Computed values

Within DD-r2SCANH, a neutral missing Re atom (v_Re) in scheelite-type potassium perrhenate (calculated in a cell of 24 atoms) (remark: doubtful) is found to have a calculated widest gap in the density of states around EF of 3.067 eV.
rhombohedral CdZnIn4O8 [R3m] was studied in DSH, where its calculated widest gap in the density of states around EF equals 3.119 eV and its calculated HOMO-LUMO energy gap ΔEHL equals 3.119 eV.
Within r2SCANh, trigonal InAl3B2P6 [P3m1] is found to have a calculated widest gap in the density of states around EF of 0.304 eV and a calculated HOMO-LUMO energy gap ΔEHL of 0.304 eV.
Within DFT (r2SCAN), trigonal Be12Cd4Zn8Te23Br [P3m1] (remark: doubtful: the moment doesn't fit the electron count, so bands are partly filled on this k-mesh) is found to have a calculated widest gap in the density of states around EF of 0.876 eV and a calculated HOMO-LUMO energy gap ΔEHL of 0.000 eV.
Within hybrid DFT (HSE06), Mo at the Zn position (Mo_Zn) in kesterite-type copper zinc germanium sulfide (on 1 of 4 sublattice sites) (remark: doubtful) is found to have a calculated widest gap in the density of states around EF of 0.699 eV. When undoped Cu2ZnGeS4 (I-4) is measured, the band gap is 2.25 eV (single crystal, spectroscopic ellipsometry at room temperature).
Within DFT (LDA), Br at the I position (Br_I) (site 3 of 3) in monoclinic NbOI3 (niobium oxytriiodide) [C2] (16.7% Br substitution) is found to have a calculated widest gap in the density of states around EF of 0.754 eV and a calculated HOMO-LUMO energy gap ΔEHL of 0.754 eV.
A neutral Cr-on-Al antisite in CrAl [Fd-3m] (32-atom cell) was studied in MN12-SX (remark: doubtful), where its calculated widest gap in the density of states around EF equals 0.226 eV, its calculated HOMO-LUMO energy gap ΔEHL equals 0.226 eV, its net spin magnetic moment per cell equals 3 μ_B and its maximum local spin moment equals 3.540 μ_B.
Within B1WC, a neutral missing S atom (v_S) (site 4 of 8) in monoclinic Cd5Zn5S8Se2 [Cm] (calculated in a cell of 40 atoms) is found to have a calculated widest gap in the density of states around EF of 2.397 eV and a calculated HOMO-LUMO energy gap ΔEHL of 2.397 eV.